Simulation summary

orthorhombic CoTb3O6 in #36
functional: r²SCAN
mean atomic volume: 13.4 Å^3/atom

tetragonal CdTl2Br2Cl2 in #139
functional: r²SCAN+rVV10
mean atomic volume: 30.9 Å^3/atom

orthorhombic W7RhSe16 in #38
functional: r²SCAN+rVV10
total magnetic moment per atom: 0.00 μ_B/atom

monoclinic Be8Si9Sb15 in #5, no spin
functional: HSEsol
E_form: 0.05 eV atom⁻¹

monoclinic Na2GeSe3 in #14
functional: derived from HSE06, and from the study of doping limits (r²SCAN+rVV10, against HSE06's band edges)
energy span from the hole-doping limit to the electron-doping limit: 1.52 eV

hexagonal Cr47MoC48 in #189
functional: r²SCAN
remark: metallic, and in good metals electrons carry most of the heat
average sound velocity v_m: 6.89 km/s
longitudinal sound velocity along the fastest direction: 11.41 km/s
slowest speed of sound in any crystal direction: 5.72 km/s
longitudinal acoustic impedance of the polycrystalline aggregate: 67.9 MRayl
Cahill–Watson–Pohl κ_L,min at T = 300 K: 1.82 W/m·K

CuHgInTe3 in I-42d
functional: HSE06
calculated smallest direct gap: 0.59 eV
calculated E_gap with SO coupling: 0.32 eV

Ag2GeTeS2 in Cc
functional: r²SCAN+rVV10
bulk elastic modulus: 51 GPa

hexagonal iron disilicide in #180, no spin
functional: r²SCAN+rVV10
mass density: 5.52 g/cc
energy of cohesion: 4.78 eV atom⁻¹
Fermi-level density of states: 0.667 per eV per atom
experiment: FeSi2 (Cmce): density = 4.93 g/cm³ (298 K, pycnometric)

triclinic Al7GaGe8O28 in #1
functional: HSE06
total magnetic moment per atom: 0.00 μ_B/atom

tetragonal Fe7Mn in #139, Be at an interstitial site (Be_i)
functional: r²SCAN
binding energy of a single interstitial Be atom: -1.86 eV
relaxation volume of one Be interstitial: 12.2 Å3
Δμ_tot of the cell upon incorporation of a single Be atom: -0.19 μB

cubic W5Nb3 in #229
functional: r²SCAN
bulk elastic modulus: 266 GPa

tetragonal Zn2CdMgSe4 in #82
functional: an optimally tuned hybrid with spin-orbit coupling
calculated E_g: 2.99 eV

rhombohedral tungsten(IV) sulfide in #160
functional: HSE06+D3
mean atomic volume: 16.7 Å^3/atom
experiment: volume = 17.74 Å³/atom (diffraction)

wadeite-type SnRb2Si3O9(10-10)
functional: band alignment in G0W0 (on r²SCAN's bands)
E_vac − E_VBM (G0W0, lowest-energy surface): 8.61 eV
G0W0 electron affinity of the most stable surface: 1.09 eV

trigonal Mg2CaSb2 in #164
functional: r²SCAN
total magnetic moment per atom: 0.00 μ_B/atom

orthorhombic Ga3PdSr in #63
functional: r²SCAN
mass density: 6.65 g/cc
formation energy with respect to competing phases: -30 meV atom⁻¹
energy of cohesion: 3.54 eV atom⁻¹
Fermi-level density of states: 0.27 per eV per atom

Ge3Si in P-4m2
functional: HSE06
calculated E_g: 0.95 eV

monoclinic RbC4N5 in #14
functional: derived from HSE06, and from the study of self-trapping (r²SCAN, with the carrier's self-interaction removed), with any spin-orbit correction
calculated E_g (incl. any SOC shift) − STH level depth: 3.46 eV

orthorhombic silicon monoselenide in #36
functional: rev-vdW-DF2
calculated E_g: 0.70 eV

cubic BeNi2Si in #225
functional: r²SCAN
E_form: -0.52 eV atom⁻¹

tetragonal MnZrSb in #129
functional: r²SCAN
G-modulus: 37 GPa
E-modulus: 100 GPa

rhombohedral MoBi15Lu16O48 in #146
functional: r²SCAN
remark: the magnetic order is undecided
total magnetic moment per atom: 0.04 μ_B/atom

tetragonal magnesium manganese(III) oxide in #141
functional: r²SCAN
mean atomic volume: 10.8 Å^3/atom
experiment: volume = 10.88 Å³/atom (diffraction)

rhombohedral Cd4HgS5 in #160
functional: r²SCAN
mass density: 5.29 g/cc
formation energy with respect to competing phases: 10 meV atom⁻¹
energy of cohesion: 2.63 eV atom⁻¹
experiment: Cd4HgS5 (phase not stated): density = 5.492 g/cm³ (orthorhombic, calculated from X-ray cell)

monoclinic Ga4Mg2Ca in #15
functional: r²SCAN
mass density: 4.20 g/cc
formation energy with respect to competing phases: 38 meV atom⁻¹
energy of cohesion: 2.73 eV atom⁻¹
Fermi-level density of states: 0.32 per eV per atom

GaBP2 in I-42d
functional: r²SCAN
donor level depth E_C − E_D (hydrogenic model): 37.6 meV
donor Bohr radius: 17.3 Å
static dielectric constant for point-charge screening: 10.8

SrMg2Bi2 in P-3m1
functional: the study of doping limits (r²SCAN, against HSE06's band edges)
n-type Fermi-level pinning position below the conduction band edge: -0.37 eV
p-type doping limit above the VBM: -0.33 eV

tetragonal InCu3Te4(102) in #121
functional: RPBE
remark: relaxed again to a volume 9% larger than its try's
H adsorption energy (RPBE): 0.15 eV

Pd2Ag in I4/mmm, (102) surface
functional: r²SCAN
workfunction: 4.89 eV

trigonal AgYTe2 in #156
functional: r²SCAN+rVV10
mass density: 5.99 g/cc
energy of cohesion: 4.18 eV atom⁻¹
experiment: density = 6.6 g/cm³ (trigonal, CuScS2 type, X-ray)

monoclinic La2C2Cl in #15
functional: r²SCAN+rVV10
total magnetic moment per atom: 0.00 μ_B/atom